DFT results

Formula & Symmetry & System & Method & Calculated electronic band gap [eV] & experiment \\
\hline
trigonal BaBi$_{2}$O$_{6}$ & No. 162 & (11$\bar{2}$0) face, 11.2 Å thick layer & DFT-r2SCAN & 1.5 & bulk BaBi2O6 (P-31m): optical gap = 2.6 eV (diffuse reflectance) \\
RbSbF3Br & P-1 & - & DFT-HSE06 & 4.8 & - \\
tetragonal SrRh$_{2}$Ga$_{2}$ & No. 139 & (100) face, 4.3 Å thick layer & SOGGA & 0.0 & - \\
Lu2Sc2Cu4O4SeS3 & I4mm & - & DFT-HSE06 & 2.5 & - \\
tetragonal Ba$_{2}$MgS$_{2}$I$_{2}$ & No. 139 & (100) face, 5.0 Å thick layer & DFT-HSE06 & 3.9 & - \\
TaRhP & Pnma & (001) surface, 10.7 Å film & DFT-r2SCAN & 0.0 & bulk TaRhP (C37 (Co2Si type), Pnma): band gap = 0 eV (a metal, no gap) \\
hexagonal Co$_{2}$Pd & No. 189 & (10$\bar{1}$0) face, 3.9 Å thick layer & DFT-HSE06 & 0.0 & - \\
trigonal Ta$_{2}$V$_{2}$CN$_{3}$ & No. 156 & - & HSE12 & 0.0 & - \\
hexagonal Zr$_{4}$AuGaN$_{2}$ & No. 187 & (11$\bar{2}$0) face, 8.1 Å thick layer & DFT-PBEsol & 0.0 & - \\
TiNb & - & (110) surface slab, roughly 10 Å in thickness, outermost Nb sites occupied by Ta & DFT-PBEsol & 0.0 & - \\
monoclinic AgAsO$_{3}$ & No. 12 & - & DFT-r2SCAN & 0.7 & - \\
orthorhombic LiAgCuPS$_{4}$ & No. 39 & - & DFT-HSE06 & 3.0 & - \\
monoclinic Au$_{5}$Ag$_{2}$ & No. 15 & - & DFT-HSE06 & 0.0 & - \\
Rb2CuCl2Br2 & Cmce & (001) surface, 10.7 Å film & DFT-PBEsol & 0.3 & bulk Rb2CuCl2Br2 (Cmce): optical gap = 1.88 eV (powder, called the band gap by the source) \\
ScPd & - & (110) surface slab, ≈9-Å-thick layer & DFT-HSE06 & 0.0 & - \\
orthorhombic PtTe$_{5}$ & No. 65 & - & HSE12 & 0.0 & - \\
orthorhombic Sn$_{4}$OF$_{6}$ & No. 19 & - & LAK & 3.4 & - \\
Rb3K2CuAsP & R3m & - & HISS & 1.8 & - \\
In2GaTe2Se & I4mm & (100) surface, 4.2 Å film & DFT-HSE06 & 0.0 & - \\
monoclinic Au$_{2}$InSb & No. 6 & - & DFT-HSE06 & 0.0 & - \\
LiTbSe2 & R-3m & (11-20) surface, 6.0 Å film & DFT-PBEsol & 0.0 & - \\
rhombohedral zinc telluride & No. 166 & - & HSE06+D3 & 1.6 & ZnTe (zincblende, F-43m): band gap = 2.28 eV (300 K) \\
rubidium hexafluororuthenate(V) & - & (11$\bar{2}$0) surface slab, ≈8-Å-thick layer & HISS & 5.0 & - \\
tetragonal Pt$_{4}$Si & No. 129 & (100) face, 3.9 Å thick layer & DFT-PBEsol & 0.0 & - \\